Calculations on Sc$_{3}$SnSb$_{2}$ (scandium tin antimonide) (Cmcm, #63) (spin-orbit: if heavy) with the Boltzmann equation for a metal (on r2SCAN's electron-phonon coupling, with PBEsol's spin-orbit correction) yield a phonon-limited electrical resistivity at room temperature (r2SCAN, including any spin-orbit correction) of 60.96 μΩ cm, an electron-phonon resistivity at room temperature along the direction of highest conductivity of 39.93 μΩ cm, a maximum-to-minimum directional resistivity ratio of 2.24, an electron λ$_{mfp}$ (300 K, r2SCAN, any SOC correction applied) of 9.0 nm, a τ$_{Drude}$ (300 K, r2SCAN, SOC-corrected where applicable) of 18.6 fs and an electrical resistivity of a square nanowire 8 nm wide at room temperature (r2SCAN, with any SOC correction) of 69.6 μΩ cm.
Calculations on Rb$_{3}$SbSe$_{4}$ (Pnma, #62) with r2SCAN+rVV10 yield a crystal density of 4.04 g/cm³, an E$_{compound}$ − E$_{competing}$ phases of -32 meV per atom and an E$_{coh}$ of 3.04 eV/atom.
With r2SCAN+rVV10, we obtain for the (31-1) surface plane of Ba$_{2}$Cu$_{2}$ThS$_{5}$ (barium copper thorium sulfide) (C2/m, #12) a specific surface energy of 0.6 J m-2.
With Boltzmann equation in r2SCAN, we obtain for wurtzstannite ZnCu$_{2}$GeS$_{4}$ a coherence fraction κ$_{C}$/(κ$_{P}$ + κ$_{C}$) at room temperature from r2SCAN BTE calculations of 2.00 %, a lattice thermal conductivity anisotropy ratio κ$_{max}$/κ$_{min}$ at room temperature (BTE, r2SCAN) of 1.21, a r2SCAN BTE phonon thermal conductivity κ$_{ph}$ in the direction of poorest heat conduction at room temperature of 7.67 W/(m K), a mean relative phonon linewidth at room temperature (BTE, r2SCAN) of 2.61 % and an average lattice thermal conductivity at room temperature (r2SCAN) of 8.65 W/(m K).
Calculations on SmThN$_{2}$ (samarium thorium nitride) (R-3m, #166) (gap: HSE06) with PBEsol, with independent particles yield a thickness giving an optical density (OD) of 3 at a wavelength of 193 nm of 57 nm, a n$_{film}$(193 nm) of 2.44 and a film extinction coefficient at 193 nm of 1.81.
Calculations on Mg$_{2}$CdO$_{3}$ (magnesium cadmium oxide) (P-3m1, #164) with DFT (r2SCAN) yield a shear elastic modulus of 90 GPa and a modulus of elasticity of 227 GPa.
Calculations on ZnCr$_{5}$Se$_{8}$ (zinc chromium selenide) (C2/m, #12) with DFT (r2SCAN) yield a shear elastic modulus of 32 GPa and a modulus of elasticity of 84 GPa.
With Boltzmann equation in the hybrid HSE06, we obtain for BaBi$_{2}$O$_{6}$ (barium bismuth oxide) (P-31m, #162) a fraction of the lattice thermal conductivity due to wave-like tunneling at room temperature with the HSE06 hybrid functional of 2.98 %, a ratio of maximum to minimum directional lattice thermal conductivity at room temperature from the Boltzmann transport equation with HSE06 of 2.13, a lattice contribution to the thermal conductivity at room temperature, minimized over direction (Boltzmann equation, HSE06 hybrid functional) of 2.61 W/(m K), a HSE06 average phonon linewidth-to-frequency ratio at room temperature of 1.4 % and a direction-averaged lattice thermal conductivity κ$_{lat}$ at room temperature from the HSE06 phonon BTE of 4.57 W/(m K).
With r2SCAN with independent particles and HSE06's gap, we obtain for BaGeS3 (P21/c) (gap: HSE06, wavelength: 589, thickness: 500) a polarization anisotropy of the absorption onset of 0.06 eV, an optical absorption coefficient α at 589 nm of 0.00 per μm, a theoretical maximum solar cell efficiency for a film 500 nm thick of 0.4 %, an ε$_{∞}$ (IPA) of 4.87 and a constringence of 17.0.
With DFT (r2SCAN), we obtain for Fe8Co2Ga (C2/m) a formation enthalpy of -0.1 eV/atom.
Calculations on GaZn$_{2}$O$_{2}$N (Cmc2$_{1}$, #36) with Boltzmann equation in the hybrid HSE06 yield a HSE06 BTE fraction of phonon thermal conductivity arising from intermode tunneling at room temperature of 1.00 %, a ratio of maximum to minimum directional lattice thermal conductivity at room temperature from the Boltzmann transport equation with HSE06 of 1.18, a lattice contribution to the thermal conductivity at room temperature, minimized over direction (Boltzmann equation, HSE06 hybrid functional) of 34.59 W/(m K), a mean ratio of phonon linewidth to phonon frequency at room temperature from the Boltzmann equation with HSE06 force constants of 1.10 % and a Tr(κ$_{ph}$)/3 at room temperature at the HSE06 level of 37.9 W/(m K).
In experiments on Ga2S3 (Cc), the cohesive energy is 3.92 eV per atom (heats of formation). In experiments on Ga2S3 (hexagonal), the density is 3.7 g/cm³. With DFT (r2SCAN), we obtain for hexagonal Ga2S3 (P61) a crystal density of 3.56 g/cm³, an E$_{compound}$ − E$_{competing}$ phases of -32 meV per atom and an E$_{coh}$ of 3.70 eV/atom.
With r2SCAN+rVV10, we obtain for the (11-2) surface of Ba3Zn2As4 (C2/m) a specific surface energy of 0.7 J m-2.
When YOF (R-3m) is measured, the band gap is 7.2 eV (powder). With hybrid DFT (HSE06), we obtain for rhombohedral YOF (R-3m, #166) a calculated energy band gap of 6.6 eV.
With DFT (r2SCAN), we obtain for Heusler InCu$_{2}$Y a crystal density of 7.65 g/cm³, an E$_{compound}$ − E$_{competing}$ phases of 42 meV per atom, an E$_{coh}$ of 3.94 eV/atom and an electronic density of states at the Fermi level N(E$_{F}$) of 0.33 per eV per atom.
Calculations on ZnLi$_{2}$SiO$_{4}$ (120) (Pmn2$_{1}$, #31) with r2SCAN+U yield a specific surface energy of 0.8 J m-2.
With G0W0 from r2SCAN, we obtain for SrNi$_{3}$Ge$_{2}$ (strontium nickel germanide) (P6$_{3}$/mmc, #194) a G0W0 quasiparticle lifetime of electrons 2 eV above the Fermi level of 4.8 fs, a G0W0 electron inelastic mean free path at 2 eV of 2.6 nm, a G0W0 electron inelastic mean free path at 5 eV of 1.0 nm, an inelastic lifetime τ of 2 eV holes in the G0W0 approximation of 3.4 fs and a G0W0 hole inelastic mean free path at 2 eV of 0.39 nm.
Calculations on Ba$_{11}$Mg$_{8}$Bi$_{14}$ intermetallic (C2/m, #12) with DFT (r2SCAN) yield a volume per atom of 37 A^3/atom.
Calculations on Sc$_{5}$GeSe$_{5}$ (001) (C2/m, #12) with DFT (r2SCAN) yield a specific surface energy of 0.7 J m-2.
With Boltzmann equation in r2SCAN+U, we obtain for Dy$_{2}$NiTcO$_{6}$ (dysprosium nickel technetium oxide) (P2$_{1}$/c, #14) (remark: without scattering by spins) a ratio of maximum to minimum directional lattice thermal conductivity at room temperature from the Boltzmann transport equation with r2SCAN+U of 1.15, a lattice thermal conductivity along the least conductive direction at room temperature (BTE, r2SCAN+U) of 4.69 W/(m K) and a r2SCAN+U BTE lattice thermal conductivity κ$_{lat}$ at room temperature, averaged over x, y and z of 5.05 W/(m K).
Calculations on Sc2AgSi2 (P4/mbm) with DFT (r2SCAN) yield a formation enthalpy of -0.7 eV/atom.
With r2SCAN+U, we obtain for Mg$_{3}$NiO$_{4}$ (magnesium nickel oxide) (Pm-3m, #221) a MFP above which phonons contribute half of κ$_{L}$ at 600 K from the Boltzmann transport equation with r²SCAN+U of 78.0 nm and a r2SCAN+U BTE 4ph share of heat-carrying phonon scattering at T = 600 K of 12.3 %.
Calculations on Ca$_{2}$BaSi$_{3}$O$_{9}$ (P-1, #2) with r2SCAN+rVV10 yield a formation enthalpy of -3.3 eV/atom.
In experiments on SnNiZr (F-43m), the thermal conductivity is 17.2 W/(m K) (half-Heusler, 298 K, annealed one week) and the thermal conductivity is 8.8 W/(m K) (half-Heusler, 298 K). With r2SCAN+rVV10, we obtain for half-Heusler SnNiZr (F-43m, #216) a κ$_{lat}$ along the a axis at room temperature from the phonon Boltzmann equation in r2SCAN of 18.45 W/(m K), a κ$_{L}$ along b at room temperature (r2SCAN, phonon BTE) of 18.45 W/(m K), a κ$_{L}$ along c at room temperature (r2SCAN-BTE) of 18.45 W/(m K), a MFP below which phonons contribute 50% of κ$_{lat}$ at room temperature (r²SCAN, BTE) of 48.3 nm, a lattice contribution to the thermal conductivity at room temperature (directional average, single isotope per element, r2SCAN + BTE) of 20.54 W/(m K) and a proportion of heat-carrying phonon scattering due to four-phonon interactions in an r2SCAN BTE calculation at room temperature of 4.0 %.
With r2SCAN+rVV10, we obtain for Sr$_{2}$SbH (P4/mmm, #123) a net magnetic moment μ of 0.0 μ_B/atom.
With r2SCAN+rVV10, we obtain for InSnTe (indium tin telluride) (R-3m, #166) a compression modulus of 27 GPa.
With DFT (r2SCAN), we obtain for ordered Sc$_{0.25}$Al$_{0.75}$N (Cm, #8) a κ$_{lat}$ along the a axis at room temperature from the phonon Boltzmann equation in r2SCAN of 75.87 W/(m K), a κ$_{L}$ along b at room temperature (r2SCAN, phonon BTE) of 107.60 W/(m K), a κ$_{L}$ along c at room temperature (r2SCAN-BTE) of 73.01 W/(m K), a MFP below which phonons contribute 50% of κ$_{lat}$ at room temperature (r²SCAN, BTE) of 127.9 nm, a lattice contribution to the thermal conductivity at room temperature (directional average, single isotope per element, r2SCAN + BTE) of 84.69 W/(m K) and a proportion of heat-carrying phonon scattering due to four-phonon interactions in an r2SCAN BTE calculation at room temperature of 2.0 %.
In experiments on MoCaO4 (I41/a), the band gap is 3.87 eV (powder, optical band gap). Calculations on scheelite-type MoCaO$_{4}$ with hybrid DFT (HSE06) yield a calculated energy band gap of 4.9 eV.
When Rh2(SO4)3 (R-3) is measured, the density is 3.94 g/cm³. With hybrid DFT (HSE06), we obtain for Rh2(SO4)3 (R-3) a calculated smallest direct gap of 3.67 eV, a crystal density of 3.87 g/cm³ and an E$_{compound}$ − E$_{competing}$ phases of -125 meV per atom.
With hybrid DFT (HSE06), we obtain for Ga$_{4}$CdAs$_{4}$S (Cm, #8) a calculated smallest direct gap of 1.43 eV.
With DFT-PBEsol, we obtain for Hf$_{3}$B$_{3}$C (Cmcm, #63) a crystal density of 12.10 g/cm³, an E$_{compound}$ − E$_{competing}$ phases of 42 meV per atom and an electronic density of states at the Fermi level N(E$_{F}$) of 0.26 per eV per atom.
With DFT (r2SCAN), we obtain for Ba$_{3}$Hf$_{2}$O$_{7}$ (barium hafnium oxide) (I4/mmm, #139) a net magnetic moment μ of 0.0 μ_B/atom.